crystal	space group	case	functional	calculated band gap [eV]	observed
MgCu$_{2}$SiSeTe$_{3}$	Cm, no. 8	+2.25% biaxial strain in the (001) plane	HISS	2.00	-
NbW$_{2}$Mo$_{3}$	Amm2, no. 38	-	DFT-HSE06	0.00	-
HfMo$_{3}$N$_{4}$	I4/mmm, no. 139	on the lattice of HfTi3N4	DFT-HSE06	0.00	-
CuNO3	R-3c	-	GW (G₀W₀@HSE06)	2.63	-
Ta$_{2}$ZrV$_{2}$N$_{5}$	P3m1, no. 156	on the lattice of Ta2NbV2N5	DFT-HSE06	0.00	-
RbLiCdSe2	I-4m2	on the lattice of RbLiCdS2	rSCAN	2.18	-
GaNH2	P3m1	-	DD-RSH-CAM	6.20	-
B1 strontia	-	-	M05	6.06	band gap 5.8 eV
CuNbO$_{3}$	C2/m, no. 12	+2.4% biaxial strain in the (001) plane	DFT-HSE06	2.09	unstrained CuNbO3 (C2/m): band gap 1.89 eV (powder, diffuse reflectance)
Mo2RhCo	Pmmm	+3.6% uniaxial strain along [001]	DFT-HSE06	0.00	-
ordered NaIn$_{0.5}$Ga$_{0.5}$H$_{2}$	Amm2, no. 38	+0.8% uniaxial strain along [001]	DFT-PBEsol	0.88	-
TaSi$_{4}$C$_{4}$Sn	P3m1, no. 156	-	r2SCAN-L	0.00	-